Computed values

RS-DDH predicts that a neutral Be vacancy in BeInAlSe4 [I-4] (56-atom cell) has a theoretical largest gap near EF of 1.719 eV and a theoretical energy separation between the highest filled and lowest empty states of 1.719 eV.

PBEsol gives Cu substituting for Zr in reidite (ZrSiO4) [I41/a] (1 in 8) a theoretical largest gap near EF of 3.412 eV and a theoretical energy separation between the highest filled and lowest empty states of 0.000 eV. Experiment gives undoped ZrSiO4 (amorphous) a band gap of 6.0 eV.

HSE06 predicts that SrScAgTe₃ [P2₁/m] has a theoretical largest gap near EF of 1.062 eV and a theoretical energy separation between the highest filled and lowest empty states of 1.062 eV.

MGGAC predicts that PtNiC₆N₆ [Fm3̄m] has a theoretical largest gap near EF of 3.887 eV and a theoretical energy separation between the highest filled and lowest empty states of 3.887 eV.

RS-DDH predicts that Ge incorporated on the N sublattice (Ge_N) in ZnCN₂ [C2] (substituted fraction x = 1/16) (remark: doubtful) has a theoretical largest gap near EF of 2.326 eV. As measured, undoped ZnCN2 (I-42d) has a band gap of 4.32 eV (indirect gap).

DD-r2SCANH predicts that Bi incorporated on the Ti sublattice (Bi_Ti) in Hf₂TiSiO₈ [I4̄m2] (substituted fraction x = 1/4) has a theoretical largest gap near EF of 2.819 eV, a theoretical energy separation between the highest filled and lowest empty states of 2.724 eV, a total magnetization of the cell of 1 μ_B and a largest single-site spin moment (m_max) of 0.382 μ_B.

PBEsol predicts that La substituting for Zr in Sr2ZrPbO6 [P21/c] (1 in 4) has a theoretical largest gap near EF of 2.181 eV and a theoretical energy separation between the highest filled and lowest empty states of 0.000 eV.

HSE06 predicts that N incorporated on the O sublattice (N_O) in LuGaB₂O₆ [R3̄] (x_N = 8.33%) has a theoretical largest gap near EF of 3.115 eV, a theoretical energy separation between the highest filled and lowest empty states of 3.115 eV, a total magnetization of the cell of 1 μ_B and a largest single-site spin moment (m_max) of 0.505 μ_B.

HSE06 gives Te incorporated on the S sublattice (Te_S) in Li₂BaSiSSe₃ [Cm] (substituted fraction x = 1/8) a theoretical largest gap near EF of 2.881 eV and a theoretical energy separation between the highest filled and lowest empty states of 2.881 eV.

DD-RSH-CAM predicts that Sb incorporated on the Sn sublattice (Sb_Sn) in SnZrBr₆ [C2/m] (substituted fraction x = 1/4) has a theoretical largest gap near EF of 2.238 eV, a theoretical energy separation between the highest filled and lowest empty states of 2.238 eV, a total magnetization of the cell of 1 μ_B and a largest single-site spin moment (m_max) of 0.493 μ_B.

r2SCANh predicts that a neutral Zn-on-Mg antisite defect (Zn_Mg) (site 1 of 2) in MgZnSiO₄ [C2/m] (28-atom simulation cell) has a theoretical largest gap near EF of 4.704 eV and a theoretical energy separation between the highest filled and lowest empty states of 4.704 eV.

HSE06 gives a neutral vacancy on the Te sublattice (V_Te) (site 1 of 5) in ordered Cd₀.₈Zn₀.₂Te [Cm] (30-atom simulation cell) a theoretical largest gap near EF of 1.813 eV and a theoretical energy separation between the highest filled and lowest empty states of 1.813 eV. In experiments on undoped Cd0.8Zn0.2Te (alloy, F-43m), the band gap is 1.57 eV (300 K, optical transmission cut-on).

HSE06 gives Sc incorporated on the Ti sublattice (Sc_Ti) in MgTi₂O₅ [C2/c] (substituted fraction x = 1/12) a theoretical largest gap near EF of 2.446 eV, a theoretical energy separation between the highest filled and lowest empty states of 1.895 eV, a total magnetization of the cell of 1 μ_B and a largest single-site spin moment (m_max) of 0.518 μ_B. In the lab, undoped MgTi2O5 (Cmcm) shows a band gap of 3.6 eV (298 K).

PBEsol+U predicts that AlVO4 [F-43m] has a theoretical largest gap near EF of 3.508 eV and a theoretical energy separation between the highest filled and lowest empty states of 3.508 eV.

HSE06 predicts that O incorporated on the Cl sublattice (O_Cl) in K₂SCl₆ [Fm3̄m] (substituted fraction x = 1/24) has a theoretical largest gap near EF of 2.553 eV and a theoretical energy separation between the highest filled and lowest empty states of 0.000 eV.

LDA gives Ca₂TeO₅ [C2/c] a theoretical largest gap near EF of 2.211 eV and a theoretical energy separation between the highest filled and lowest empty states of 2.211 eV.

GW (G0W0 from HSE06) predicts that ordered Mg₀.₂Zn₀.₈O [Immm] has a theoretical largest gap near EF of 3.817 eV and a theoretical energy separation between the highest filled and lowest empty states of 3.817 eV. Measurements on Mg0.2Zn0.8O (wurtzite, P63mc) find a band gap of 3.58 eV (film, 300 K, UV-Vis transmittance and reflectance).

PBE0 predicts that CuZn₂WO₆ [P1] has a theoretical largest gap near EF of 3.902 eV, a theoretical energy separation between the highest filled and lowest empty states of 3.902 eV and a largest single-site spin moment (m_max) of 0.758 μ_B.

HSE06 predicts that CsYZnTe₃ [Cmcm] has a theoretical largest gap near EF of 2.189 eV and a theoretical energy separation between the highest filled and lowest empty states of 2.189 eV.

r2SCAN50 gives Sr incorporated on the Ba sublattice (Sr_Ba) in Ba₂H₃I [P3̄m1] (x_Sr = 25%) a theoretical largest gap near EF of 5.502 eV and a theoretical energy separation between the highest filled and lowest empty states of 5.502 eV.

r²SCAN gives S substituting for As in Rb2SrCaAs2 [P-4m2] (1 in 8) a theoretical largest gap near EF of 1.247 eV and a theoretical energy separation between the highest filled and lowest empty states of 0.000 eV.

HSE06 gives ordered In₀.₂₅Ga₀.₂₅Al₀.₅Sb [Amm2] a theoretical largest gap near EF of 1.072 eV and a theoretical energy separation between the highest filled and lowest empty states of 1.072 eV.

HSE06 gives Br incorporated on the Cl sublattice (Br_Cl) (site 3 of 3) in Pb₂PdCl₆ [P2₁/c] (x_Br = 4.17%) a theoretical largest gap near EF of 2.973 eV and a theoretical energy separation between the highest filled and lowest empty states of 2.973 eV.

HSE06 predicts that N incorporated on the O sublattice (N_O) (site 2 of 7) in BaCoP₂O₇ [P1̄] (x_N = 3.57%) has a theoretical largest gap near EF of 2.885 eV, a theoretical energy separation between the highest filled and lowest empty states of 2.885 eV, a total magnetization of the cell of 13 μ_B and a largest single-site spin moment (m_max) of 2.913 μ_B.

PBEsol predicts that a neutral In-on-Ga antisite defect (In_Ga) (site 1 of 3) in InGa₃Al₂As₆ [Pm] (48-atom simulation cell) has a theoretical largest gap near EF of 0.522 eV and a theoretical energy separation between the highest filled and lowest empty states of 0.522 eV.

HSE12s+SOC predicts that a neutral As-on-In antisite defect (As_In) (next to 2 As and 2 Sb) in ordered InAs₀.₂Sb₀.₈ [Cm] (30-atom simulation cell) has a theoretical largest gap near EF of 0.517 eV and a theoretical energy separation between the highest filled and lowest empty states of 0.517 eV.

DD-r2SCANH predicts that Te incorporated on the Se sublattice (Te_Se) in ordered Mg₀.₇₅Zn₀.₂₅Se [P4̄3m] (x_Te = 25%) has a theoretical largest gap near EF of 3.493 eV and a theoretical energy separation between the highest filled and lowest empty states of 3.493 eV.

HSE06 predicts that a neutral vacancy on the Ga sublattice (V_Ga) (site 7 of 8) in a sheet of ordered GaTe₀.₅Se₀.₂₅S₀.₂₅ (32-atom simulation cell) (remark: doubtful) has a theoretical largest gap near EF of 0.719 eV, a total magnetization of the cell of 0.000 μ_B and a largest single-site spin moment (m_max) of 0.000 μ_B.

Hartree-Fock predicts that Hf substituting for Ti (site 1 of 2) in Ba4Ti3O10 [Fmm2] (1 in 6) has a theoretical largest gap near EF of 12.86 eV and a theoretical energy separation between the highest filled and lowest empty states of 12.86 eV.

MS1 predicts that Se substituting for W in ZnWO4 [P2/c] (1 in 4) has a theoretical largest gap near EF of 2.431 eV and a theoretical energy separation between the highest filled and lowest empty states of 2.431 eV.

HSE06 gives Ti substituting for Hf in HfZrO4 [I41md] (1 in 4) a theoretical largest gap near EF of 5.346 eV and a theoretical energy separation between the highest filled and lowest empty states of 5.346 eV.

r2SCAN+D3(BJ) predicts that ordered In₀.₆₂₅Ga₀.₃₇₅Te₀.₅Se₀.₅ [P3m1] has a theoretical largest gap near EF of 0.344 eV and a theoretical energy separation between the highest filled and lowest empty states of 0.344 eV.